Computed values

| Crystal | Space group | Case | Functional | V/N [Å3/atom] | expt. |
|---|---|---|---|---|---|
| YInSbAsO8 | #119 | - | AM05 | 14 | - |
| CaZn2P2 | #164 | +1.5% uniaxial strain along [11-20] | DFT-PBEsol | 19 | unstrained CaZn2P2 (P-3m1): volume = 19.31 Å³/atom (diffraction) |
| Mn3Pd2PtNi6 | #12 | - | DFT-PBEsol | 12 | - |
| In3BN3P | #156 | - | DFT-PBEsol | 15 | - |